Task: estimate the PBEsol result for Cd2ZnSe2Te (space group Immm).
Answer: lattice parameter a 3.935 angstrom, lattice parameter b 5.642 angstrom, unit-cell edge length c 12.15 angstrom, ρ 7.090 g/cm3 and mean nearest-neighbour distance 2.758 angstrom

Task: estimate the PBE result for Al2NP (space group R3m, rhombohedral).
Answer: lattice parameter a 3.483 angstrom, unit-cell edge length c 17.48 angstrom, ρ 2.684 g/cm3, mean nearest-neighbour distance 2.042 angstrom, min. N–1NN distance 1.913 angstrom and longest N–X distance (X = first-shell neighbor) 2.078 angstrom

Task: estimate the PBEsol result for LiAgTa2O6 (space group R3, rhombohedral) (-0.5% biaxial strain in the (0001) plane).
Answer: lattice parameter a 5.317 angstrom, unit-cell edge length c 13.91 angstrom, ρ 8.376 g/cm3, mean nearest-neighbour distance 1.994 angstrom, min. Ta–1NN distance 1.937 angstrom and longest Ta–X distance (X = first-shell neighbor) 2.050 angstrom

Q: What does PBE give for Fe6InGe6 (space group P6/mmm, hexagonal)?
A: The lattice parameter a is 5.123 angstrom and the unit-cell edge length c is 8.165 angstrom.

Q: What does PBEsol give for PdNiGe2 (space group P21/m, monoclinic) (-1.5% uniaxial strain along [010])?
A: The lattice parameter a is 5.552 angstrom, the lattice parameter b is 3.456 angstrom, the unit-cell edge length c is 6.034 angstrom, the ρ is 8.902 g/cm3, the mean nearest-neighbour distance is 2.387 angstrom and the min. Pd–1NN distance is 2.489 angstrom.

Measurements on RuSi (P213) find a = 4.703 Å (FeSi type) and a density of 8.25 g/cm³ (FeSi type).
Q: What does r²SCAN give for B20 RuSi?
A: The lattice parameter a is 4.708 angstrom, the ρ is 8.219 g/cm3, the mean nearest-neighbour distance is 2.380 angstrom and the shortest interatomic distance involving Ru is 2.380 angstrom.

Q: What does PBEsol give for Li2MnF6 (space group P42/mnm, tetragonal)?
A: The lattice parameter a is 4.570 angstrom, the unit-cell edge length c is 8.781 angstrom, the ρ is 3.311 g/cm3 and the mean nearest-neighbour distance is 1.857 angstrom.

In experiments on unstrained WO2 (P21/c), the density is 10.8 g/cm³.
Q: What does LDA give for rutile-type WO2 (-3% biaxial strain in the (001) plane)?
A: The lattice parameter a is 4.790 angstrom, the unit-cell edge length c is 2.735 angstrom, the ρ is 11.42 g/cm3, the mean nearest-neighbour distance is 1.917 angstrom, the min. W–1NN distance is 1.917 angstrom and the longest W–X distance (X = first-shell neighbor) is 2.008 angstrom.

In experiments on unstrained Sr3Ru2O7 (I4/mmm), a = 3.88, c = 20.68 Å.
Q: What does PBEsol give for Sr3Ru2O7 (space group I4/mmm, tetragonal) (-1.2% uniaxial strain along [001])?
A: The lattice parameter a is 3.919 angstrom, the unit-cell edge length c is 20.06 angstrom, the ρ is 6.218 g/cm3, the mean nearest-neighbour distance is 2.102 angstrom, the min. Ru–1NN distance is 1.960 angstrom and the longest Ru–X distance (X = first-shell neighbor) is 1.978 angstrom.

When HgTe (zincblende, F-43m) is measured, the density is 8.076 g/cm³ (300 K).
Q: What does PBEsol give for wurtzite HgTe (space group P63mc)?
A: The lattice parameter a is 4.603 angstrom, the unit-cell edge length c is 7.553 angstrom, the ρ is 7.866 g/cm3 and the mean nearest-neighbour distance is 2.821 angstrom.

As measured, Cu2GeSe3 (Imm2) has a = 3.953, b = 11.865 Å (polycrystal, powder XRD, on the paper's own axes). As measured, unstrained Cu2GeSe3 (Imm2) has a density of 5.65 g/cm³.
Task: estimate the r²SCAN result for orthorhombic Cu2GeSe3 (space group Imm2) (+1% biaxial strain in the (001) plane).
Answer: lattice parameter a 4.026 angstrom, lattice parameter b 11.85 angstrom, unit-cell edge length c 5.470 angstrom, ρ 5.559 g/cm3, mean nearest-neighbour distance 2.393 angstrom and min. Se–1NN distance 2.382 angstrom

Q: What does PBE give for Bi2Te (space group P-3m1, trigonal)?
A: The lattice parameter a is 4.439 angstrom, the unit-cell edge length c is 24.96 angstrom, the ρ is 8.509 g/cm3, the mean nearest-neighbour distance is 3.141 angstrom, the min. Bi–1NN distance is 3.097 angstrom and the longest Bi–X distance (X = first-shell neighbor) is 3.480 angstrom.

Q: What does PBE give for IrCuAl3 (space group P3m1)?
A: The lattice parameter a is 4.220 angstrom, the unit-cell edge length c is 5.078 angstrom, the ρ is 7.141 g/cm3, the mean nearest-neighbour distance is 2.496 angstrom, the min. Cu–1NN distance is 2.494 angstrom and the longest Cu–X distance (X = first-shell neighbor) is 2.869 angstrom.

Experimentally, Fe3Se4 (C2/m) has b = 3.53 Å (diffraction, on the paper's own axes). Experimentally, unstrained Fe3Se4 (monoclinic, pseudo NiAs type, C2/m) has a density of 6.52 g/cm³ (powder, 293 K, X-ray density from cell, neutron diffraction).
Q: What does PBEsol give for Fe3Se4 (space group C2/m, monoclinic) (+1.6% biaxial strain in the (010) plane)?
A: The lattice parameter a is 12.08 angstrom, the lattice parameter b is 3.365 angstrom, the unit-cell edge length c is 6.038 angstrom, the ρ is 7.327 g/cm3, the mean nearest-neighbour distance is 2.369 angstrom and the min. Se–1NN distance is 2.349 angstrom.

Q: What does PBEsol give for MgZnO2 (space group P3m1, trigonal)?
A: The lattice parameter a is 3.265 angstrom, the unit-cell edge length c is 20.55 angstrom, the ρ is 4.260 g/cm3 and the mean nearest-neighbour distance is 1.973 angstrom.

Measurements on Li2SiO3 (Cmc21) find a = 9.36, b = 5.395, c = 4.675 Å (diffraction, on the paper's own axes). Measurements on unstrained Li2SiO3 (Cmc21) find a density of 2530 kg/m³ (298 K, theoretical density).
Task: estimate the r²SCAN result for Li2SiO3 (space group Cmc21) (-3.6% biaxial strain in the (001) plane).
Answer: lattice parameter a 9.022 angstrom, lattice parameter b 5.165 angstrom, unit-cell edge length c 4.760 angstrom, ρ 2.694 g/cm3, mean nearest-neighbour distance 1.694 angstrom and min. O–1NN distance 1.587 angstrom

Task: estimate the LDA result for Nb2VN3 (space group P-6m2, hexagonal) (at 4 GPa).
Answer: lattice parameter a 2.847 angstrom, unit-cell edge length c 8.266 angstrom, ρ 7.979 g/cm3, mean nearest-neighbour distance 2.128 angstrom, min. V–1NN distance 2.077 angstrom and longest V–X distance (X = first-shell neighbor) 2.077 angstrom

Q: What does PBEsol give for YSc3AlInN6 (space group Pmm2, orthorhombic)?
A: The lattice parameter a is 3.194 angstrom, the lattice parameter b is 4.576 angstrom, the unit-cell edge length c is 9.526 angstrom, the ρ is 5.362 g/cm3, the mean nearest-neighbour distance is 2.221 angstrom and the min. N–1NN distance is 2.145 angstrom.

Q: What does LDA give for InGa5P4 (space group R3m, rhombohedral)?
A: The lattice parameter a is 3.788 angstrom, the unit-cell edge length c is 50.12 angstrom, the ρ is 4.697 g/cm3 and the mean nearest-neighbour distance is 2.351 angstrom.

Task: estimate the PBE result for NaBS2 (space group Pmc21, orthorhombic).
Answer: lattice parameter a 3.204 angstrom, lattice parameter b 4.404 angstrom, unit-cell edge length c 12.59 angstrom, ρ 1.831 g/cm3 and mean nearest-neighbour distance 2.054 angstrom

Task: estimate the PBE result for Ba2CuFe2P4 (space group Ibam, orthorhombic).
Answer: lattice parameter a 11.55 angstrom, lattice parameter b 12.06 angstrom and unit-cell edge length c 5.492 angstrom

Q: What does r²SCAN give for HfZrSn2S8 (space group C2/m, monoclinic) (-0.5% uniaxial strain along [010])?
A: The lattice parameter a is 12.82 angstrom, the lattice parameter b is 7.307 angstrom, the unit-cell edge length c is 7.339 angstrom, the ρ is 4.473 g/cm3, the mean nearest-neighbour distance is 2.549 angstrom and the min. Zr–1NN distance is 2.567 angstrom.

Q: What does r²SCAN give for Sn2Sb2Se5 (space group Cm, monoclinic) (-1% uniaxial strain along [100])?
A: The lattice parameter a is 13.09 angstrom, the lattice parameter b is 5.867 angstrom, the unit-cell edge length c is 9.320 angstrom, the ρ is 5.639 g/cm3, the mean nearest-neighbour distance is 2.738 angstrom and the min. Se–1NN distance is 2.668 angstrom.

Task: estimate the PBEsol result for Ni3Zn3Ge2 (space group Pm, monoclinic).
Answer: lattice parameter a 4.433 angstrom, lattice parameter b 4.204 angstrom, unit-cell edge length c 5.361 angstrom, ρ 8.602 g/cm3, mean nearest-neighbour distance 2.500 angstrom and β (conventional cell) 90.24 degrees

Q: What does PBEsol give for CuPF4 (space group Cmmm, orthorhombic) (at 12 GPa)?
A: The lattice parameter a is 6.336 angstrom, the lattice parameter b is 6.226 angstrom, the unit-cell edge length c is 3.401 angstrom, the ρ is 4.221 g/cm3, the mean nearest-neighbour distance is 1.890 angstrom and the average nearest-neighbor distance at the 6-coordinate P site is 2.002 angstrom.

Q: What does LDA give for YScNi2Ga10 (space group Pmmm, orthorhombic)?
A: The lattice parameter a is 4.107 angstrom, the lattice parameter b is 6.543 angstrom, the unit-cell edge length c is 8.217 angstrom, the ρ is 7.134 g/cm3 and the mean nearest-neighbour distance is 2.528 angstrom.

Q: What does PBE give for TiRuIr2O8 (space group Pmmm) (+1% biaxial strain in the (001) plane)?
A: The lattice parameter a is 3.149 angstrom, the lattice parameter b is 6.512 angstrom, the unit-cell edge length c is 6.416 angstrom, the ρ is 8.347 g/cm3, the mean nearest-neighbour distance is 1.985 angstrom and the min. Ru–1NN distance is 1.983 angstrom.

Task: estimate the PBEsol result for LaYH2O4 (space group Pm, monoclinic).
Answer: lattice parameter a 4.341 angstrom, lattice parameter b 3.742 angstrom, unit-cell edge length c 6.159 angstrom, ρ 5.134 g/cm3, mean nearest-neighbour distance 1.639 angstrom and β (conventional cell) 108.2 degrees

Task: estimate the PBEsol result for BaSrZrRuO6 (space group Pmmm, orthorhombic).
Answer: lattice parameter a 4.036 angstrom, lattice parameter b 5.714 angstrom, unit-cell edge length c 5.754 angstrom, ρ 6.422 g/cm3 and mean nearest-neighbour distance 2.166 angstrom

Q: What does PBE give for LaAgSTe (space group P21/c, monoclinic) (+1.6% biaxial strain in the (010) plane)?
A: The lattice parameter a is 6.823 angstrom, the lattice parameter b is 7.774 angstrom, the unit-cell edge length c is 7.916 angstrom, the ρ is 6.455 g/cm3, the mean nearest-neighbour distance is 2.707 angstrom and the min. La–1NN distance is 2.964 angstrom.

Q: What does PBE give for SnWO5 (space group I4mm) (at 3 GPa)?
A: The lattice parameter a is 5.325 angstrom, the unit-cell edge length c is 9.177 angstrom, the ρ is 4.882 g/cm3, the mean nearest-neighbour distance is 1.861 angstrom, the min. Sn–1NN distance is 1.985 angstrom and the longest Sn–X distance (X = first-shell neighbor) is 2.001 angstrom.

Measurements on Fe (cubic) find a density of 7.9 g/cm³.
Q: What does PBE give for Fe (space group I4/mmm, tetragonal)?
A: The lattice parameter a is 2.418 angstrom, the unit-cell edge length c is 3.678 angstrom, the ρ is 8.626 g/cm3, the mean nearest-neighbour distance is 2.418 angstrom, the min. Fe–1NN distance is 2.418 angstrom and the longest Fe–X distance (X = first-shell neighbor) is 2.511 angstrom.